DFT results

Crystal  Symmetry  System  Functional  Remark  Result  measured
O<sub>2</sub>Si  Pna2<sub>1</sub>, #33  (010) surface, 14.3 Å film  HSE03  -  electron affinity 3.96 eV  O2Si (amorphous): electron affinity = 0.9 eV (298 K)
B<sub>2</sub>NP  R3m, #160  -  PBEsol  -  shear modulus (Hill average) 189.5 GPa; Young's modulus (Hill average) 443.0 GPa; elastic constant C11 448.4 GPa; elastic constant C12 97.08 GPa; elastic constant C13 78.62 GPa; elastic constant C33 616.0 GPa  -
ordered In<sub>0.5</sub>Al<sub>0.125</sub>Ga<sub>0.375</sub>S<sub>0.5</sub>Se<sub>0.5</sub>  Pm, #6  -  HSE06+D3(BJ)  -  theoretical band gap 1.62 eV  -
CdZnW2O8  P2  neutral O vacancy (site 4 of 4), 24-atom cell  PBEsol  -  mean outward shift of the defect site's first shell of neighbours 0.186 Å; largest shift of a host atom 0.913 Å  -
schiavinatoite (BNbO<sub>4</sub>)  -  (110) surface, 6.7 Å film  PBE  -  mean distance to the nearest neighbour 1.579 Å; distance between the film's outermost nuclei 6.212 Å; shortest distance between two atoms 1.470 Å  -
Al2SbAs  Pmc21  -  PET-OMAD-S (machine-learned potential)  -  volume 25.8 Å³/atom  -
LiPd<sub>2</sub>Sn  Fm-3m, #225  neutral tin antisite on the lithium site, 32-atom cell, from the pure elements  LDA  doubtful: it includes the strain energy of another functional's geometry  formation energy 0.98 eV  -
Al3BP4  Cm  (010) surface, 5.6 Å film  PBE+D3(BJ)  -  electron affinity 4.66 eV  -
AlB<sub>5</sub>GaInN<sub>8</sub>  Pm, #6  -  PET-OMAD-S (machine-learned potential)  -  elastic Debye temperature 779.6 K  -
Ge<sub>4</sub>ScTa  F222, #22  (110) surface, 6.7 Å film  PBE  -  mean distance to the nearest neighbour 2.592 Å; distance between the film's outermost nuclei 6.299 Å; shortest distance between two atoms 2.535 Å  -
NbS<sub>2</sub>ScSe<sub>2</sub>  P3m1, #156  -  r²SCAN+rVV10  doubtful  density of states within about 0.4 eV of the Fermi level 0.715 states/eV per atom  -
MnP  Pnma, #62  -  LDA  -  volume 11.3 Å³/atom  volume = 12.34 Å³/atom (diffraction)